Calculated properties

rock-salt ScAs (Fm-3m), +2.4% biaxial strain in the (001) plane by MACE-MPA-0 (machine-learned potential) → volume 21.5 Å³ per atom [experiment: unstrained ScAs (Fm-3m): volume 20.39 Å³/atom (diffraction)]